DFT results

TlBi2 (P6/mmm) / PBE / a-axis length: 5.697 angstrom / c lattice constant: 3.482 angstrom / ρ: 10.56 g/cm3 / mean nearest-neighbour distance: 3.353 angstrom; vs experimental value: a = 5.68, c = 3.37 Å (hexagonal AlB2-type, powder XRD)
HfPtS4 (P2/m, no. 10), +1.6% uniaxial strain along [001] / PBE+D3(BJ) / a-axis length: 5.589 angstrom / lattice parameter b: 3.588 angstrom / c lattice constant: 5.977 angstrom / ρ: 6.955 g/cm3 / mean nearest-neighbour distance: 2.448 angstrom / shortest Pt nearest-neighbour distance: 2.418 angstrom
MgNi2P (Pnma, no. 62) / PBEsol / a-axis length: 6.382 angstrom / lattice parameter b: 6.279 angstrom / c lattice constant: 4.970 angstrom / ρ: 5.758 g/cm3 / mean nearest-neighbour distance: 2.319 angstrom / shortest Ni nearest-neighbour distance: 2.227 angstrom; vs experimental value: a = 6.477, b = 6.364, c = 5.001 Å (Guinier X-ray powder diffraction, on the paper's own axes)
Si4TaW (C2/m, no. 12), -1.5% uniaxial strain along [100] / PBE / a-axis length: 8.526 angstrom / lattice parameter b: 3.271 angstrom / c lattice constant: 6.517 angstrom / ρ: 9.385 g/cm3 / mean nearest-neighbour distance: 2.638 angstrom / shortest Si nearest-neighbour distance: 2.636 angstrom
Zr2HfTiO8 (Immm) / PBEsol / a-axis length: 6.319 angstrom / lattice parameter b: 6.751 angstrom / c lattice constant: 6.771 angstrom / ρ: 6.171 g/cm3 / mean nearest-neighbour distance: 2.012 angstrom
AlNO4 (I-4) / PBEsol / a-axis length: 4.531 angstrom / c lattice constant: 6.376 angstrom / ρ: 2.663 g/cm3 / mean nearest-neighbour distance: 1.441 angstrom
Cd6Se5Te (R3, no. 146) / PBEsol / a-axis length: 7.539 angstrom / c lattice constant: 21.34 angstrom / ρ: 5.678 g/cm3 / mean nearest-neighbour distance: 2.650 angstrom / shortest Te nearest-neighbour distance: 2.783 angstrom / maximum first-shell bond length around tellurium: 2.784 angstrom
α-cristobalite GeO2, -1% biaxial strain in the (001) plane / PBE / a-axis length: 5.027 angstrom / c lattice constant: 7.352 angstrom / ρ: 3.740 g/cm3 / mean nearest-neighbour distance: 1.780 angstrom / shortest Ge nearest-neighbour distance: 1.780 angstrom / maximum first-shell bond length around germanium: 1.784 angstrom; vs experimental value: unstrained GeO2 (rutile, P42/mnm): density 6.2777 g/cm³ (298 K, X-ray density); unstrained GeO2 (α-cristobalite type, P41212): a = 4.99, c = 7.06 Å
vacancy-ordered double perovskite Cs2I6Zr / PBEsol / a-axis length: 11.53 angstrom / ρ: 4.847 g/cm3 / mean nearest-neighbour distance: 3.119 angstrom; vs experimental value: a = 11.613 Å (K2PtCl6 type)
Hf3NbO8 (C222, no. 21), +0.8% uniaxial strain along [100] / PBEsol / a-axis length: 5.673 angstrom / lattice parameter b: 10.27 angstrom / c lattice constant: 5.593 angstrom / ρ: 7.710 g/cm3 / mean nearest-neighbour distance: 2.039 angstrom / shortest Hf nearest-neighbour distance: 2.046 angstrom
HgMg6Sn (P4/mmm, no. 123) / PBE / a-axis length: 4.435 angstrom / c lattice constant: 9.004 angstrom / ρ: 4.361 g/cm3 / mean nearest-neighbour distance: 3.133 angstrom
Be12Pt (I4/mmm, no. 139), +2.25% uniaxial strain along [001] / PBE / a-axis length: 7.228 angstrom / c lattice constant: 4.279 angstrom / ρ: 4.505 g/cm3 / mean nearest-neighbour distance: 2.166 angstrom / shortest Be nearest-neighbour distance: 2.107 angstrom / maximum first-shell bond length around beryllium: 2.644 angstrom; vs experimental value: unstrained Be12Pt (I4/mmm): density 4.521 g/cm³ (X-ray density); unstrained Be12Pt (ThMn12 type, I4/mmm): a = 7.237, c = 4.252 Å
pyrochlore La2Ti2O7 (Fd-3m) / r2SCAN / a-axis length: 10.43 angstrom / ρ: 5.685 g/cm3 / mean nearest-neighbour distance: 2.065 angstrom / shortest Ti nearest-neighbour distance: 1.992 angstrom / maximum first-shell bond length around titanium: 1.992 angstrom; vs experimental value: La2Ti2O7 (P21): density 5.6 g/cm³
BaHfGe2O7 (Imma) / PBEsol / a-axis length: 6.797 angstrom / lattice parameter b: 7.233 angstrom / c lattice constant: 10.45 angstrom / ρ: 7.411 g/cm3 / mean nearest-neighbour distance: 1.981 angstrom
ordered Na0.5Li0.5VO3 (C2/c, no. 15), +2% biaxial strain in the (001) plane / PBEsol / a-axis length: 10.21 angstrom / lattice parameter b: 10.24 angstrom / c lattice constant: 5.752 angstrom / ρ: 2.722 g/cm3 / mean nearest-neighbour distance: 1.781 angstrom / shortest V nearest-neighbour distance: 1.651 angstrom; vs experimental value: Na0.5Li0.5VO3 (C2/c): a = 10.184, b = 9.067, c = 5.832 Å (X-ray diffraction, on the paper's own axes)
Au2PbP2 (Cmcm), -1.5% biaxial strain in the (001) plane / PBEsol / a-axis length: 3.183 angstrom / lattice parameter b: 11.22 angstrom / c lattice constant: 11.31 angstrom / ρ: 10.91 g/cm3 / mean nearest-neighbour distance: 2.374 angstrom / shortest Pb nearest-neighbour distance: 2.856 angstrom; vs experimental value: Au2PbP2 (Cmcm): a = 3.236, b = 11.371, c = 11.218 Å (X-ray diffraction, on the paper's own axes)